{"compound": "TlSe-type TlS", "system": "structure from r2SCAN with the rVV10 vdW correction", "method": "r2SCANh", "calculated band gap [eV]": 1.11, "experiment": "band gap 1.1 eV (single crystal)"}
{"compound": "ZnBaF4", "space_group": "#36", "method": "revPBE+D3", "calculated band gap [eV]": 4.76}